Ga2AlAs3 (space group I-4m2, tetragonal), under +1% of biaxial strain in the (001) plane by GGA-PBE → unit-cell parameter a 4.107 Å, c lattice constant 17.11 Å
Heusler FeCo2Si by GGA-PBE → mean Fermi velocity ⟨vF⟩ 2.783 10⁵ m/s, largest local spin magnetic moment μ_spin 2.712 μB [experiment: ordered moment = 2.6 μB (L2_1 full Heusler, for Fe, 300 K, XMCD at L2)]
TiMoSi4 (space group P2/c, monoclinic), (001) facet, 8.9 Å film by r²SCAN (remark: doubtful: it includes the strain energy of another functional's geometry) → surface formation energy 1.9 J/m²
Cd5S3Se2 (space group R3m, rhombohedral), (11-20) facet, 6.4 Å film by PBE+D3(BJ) (remark: doubtful: it includes the strain energy of another functional's geometry) → surface formation energy 0.6 J/m²
RbKAl2F8 (space group Cmmm) by PBE0 → computed electronic band gap 10.1 eV
WMoN2 (space group Pnnm, orthorhombic), (100) facet, 7.4 Å film by GGA-PBEsol (remark: doubtful: it includes the strain energy of another functional's geometry) → surface formation energy 2.4 J/m²
Pb2ZrTiO6 (space group Amm2), N substituting for O (next to 2 Zr), 8.33% N by r²SCAN → total magnetization of the cell 1 μB, largest local spin magnetic moment μ_spin 0.524 μB
cubic CsPbBr3 (space group Pm-3m) by PET-OMat-S+D3(BJ) (machine-learned potential) → ΔEf -1.5 eV atom⁻¹
MgCuAs (space group P4/nmm), Be substituting for Cu, 1 in 8 by vdW-DF-cx → electronic density of states near the Fermi level (within about 0.4 eV) 0.136 states/eV per atom
ilmenite CdSnO3 (space group R-3), (0001) surface, 5.0 Å film by vdW-DF-cx (remark: doubtful: it includes the strain energy of another functional's geometry) → surface formation energy 0.9 J/m²
InAl2As3 (space group P3m1, trigonal) by GLLB-SC → computed electronic band gap 1.7 eV
Ga2NAs (space group P3m1, trigonal), (11-20) facet, 7.1 Å film by r²SCAN → E_vac − E_CBM 4.3 eV
Mn2SiGe (space group P21), (100) surface, 9.2 Å film by CHGNet 0.3.0 (machine-learned potential) → surface formation energy 0.8 J/m²
zinc blende SiGe, (110) facet, 7.8 Å film, hydrogen-capped by LDA → ionization potential (IP) 4.7 eV
LuBiAl2O6 (space group R3, rhombohedral), Sn incorporated on the Bi sublattice, 1 in 4 by HSE06@PBE (remark: doubtful) → computed max. energy gap near EF 1.574 eV
antifluorite Na2S (space group Fm-3m), (111) surface, 15.1 Å film by PBE+D3 → ionization potential (IP) 3.7 eV